DFT results

- SrAuO2 (space group #12), -1.5% uniaxial deformation along [010]: HSE electron effective mass 0.53 m0
- CdSn4Te5 (space group #139): r²SCAN a-axis length 4.472 Å, unit cell dimension c 31.44 Å, ρ 6.471 g cm⁻³, average distance from each atom to its closest neighbor 3.108 Å
- Pd3CuO (space group #221): r²SCAN density of states within about 0.2 eV of the Fermi energy 0.546 states/eV per atom
- RuIrNi4Al2C (space group #123), +1.2% uniaxial deformation along [110]: r²SCAN a-axis length 3.751 Å, unit cell dimension c 14.93 Å, ρ 9.392 g cm⁻³, average distance from each atom to its closest neighbor 2.185 Å, shortest center-to-vertex distance in the Ir coordination polyhedron 1.987 Å, longest Ir–neighbour distance in the first coordination sphere 1.987 Å
- rock-salt HgSe (space group #225), I4/mmm symmetry prior to optimization: LDA atomic volume 22.3 A^3/atom; vs expt.: HgSe (F-43m): volume 28.07 Å³/atom (diffraction)
- Ga2Te5 (space group #36), +1.6% uniaxial deformation along [100]: N12 calculated Eg 0.75 eV; vs expt.: Ga2Te5 (I4/m): smallest direct gap 1.36 eV (film, optical absorption corrected for scattering)
- Au2NiSn (space group #129): BEEF-vdW (remark: without LO-TO splitting) highest Γ-point phonon frequency 179 1/cm
- MnPtCo3Ni3 (space group #38): GGA-PBEsol density of states within about 0.2 eV of the Fermi energy 1.234 states/eV per atom, spin polarisation near the Fermi level -32.03 %, largest atomic spin magnetic moment 2.905 μB
- Y3CoGaS7 (space group #173): SevenNet-0 (machine-learned potential) elastic constant C44 25.88 GPa, VRH Poisson's ratio 0.313, longitudinal sound speed in the polycrystalline material 4.665 km s⁻¹, speed of sound (shear waves, polycrystal) 2.433 km s⁻¹, θD from the mean sound velocity 296.3 K
- MnPtNi2N (space group #123), ↑↑↓ spin order: r²SCAN density of states within about 0.4 eV of the Fermi energy 0.683 states/eV per atom, spin polarisation near the Fermi level -28.13 %, largest atomic spin magnetic moment 3.681 μB
- TlGeTe3 (space group #11), under 2 GPa: HSE calculated Eg 0.00 eV
- SnCd3STe3 (space group #156), (11-20)-plane biaxial strain: +1.6%, cell clamped out of plane: HSE average distance from each atom to its closest neighbor 2.791 Å, shortest center-to-vertex distance in the S coordination polyhedron 2.567 Å, longest S–neighbour distance in the first coordination sphere 2.768 Å
- RuPt4NiSi4 (space group #38): GGA-PBEsol (remark: without LO-TO splitting) highest Γ-point phonon frequency 407 1/cm
- SrNiCl6 (space group #148): M06-SX electron effective mass 2.00 m0
- RbAg3F6 (space group Cmmm): SevenNet-l3i5 (machine-learned potential) wavenumber of the lowest-lying optical phonon at the Brillouin zone centre (negative if imaginary) -81.75 1/cm
- K2LiNiF6 (space group #225): PBE+U net magnetization 0.00 μ_B/atom
- Tl3AsS3 (space group #160): GGA-PBEsol (remark: without LO-TO splitting) highest Γ-point phonon frequency 343 1/cm; vs expt.: highest zone-centre phonon 357 cm⁻¹ (powder, 77 K, infrared absorption)
- HfSTe (space group #166), under 4 GPa: rev-vdW-DF2 atomic volume 23.8 A^3/atom
- CdMnS2 (space group #8), +0.5% biaxial strain parallel to (100): HSE net magnetization 0.00 μ_B/atom
- CuS2C2O6F6 (space group #2), -1.5% axial strain along [010] at fixed cross-section: PBEsol+DMFT highest long-lived on-site d-electron moment in the paramagnetic (PM) phase 0.952 μB, largest instantaneous d-shell magnetic moment 0.982 μB
- Sc3Cu2Ag3 (space group #189): SevenNet-l3i5 (machine-learned potential) (remark: without LO-TO splitting) highest Γ-point phonon frequency 216 1/cm
- Zn2SeTe (space group Cm): revTPSS electron effective mass 0.11 m0
- Mo4Ag3O12 (space group #204): GGA-PBEsol density of states within about 0.4 eV of the Fermi energy 0.227 states/eV per atom
- Ba4PbSeI2 (space group #10), -1.5% biaxial strain parallel to (001): r²SCAN longest Pb–neighbour distance in the first coordination sphere 3.383 Å, relative change in the (001) interplanar spacing 1.435 %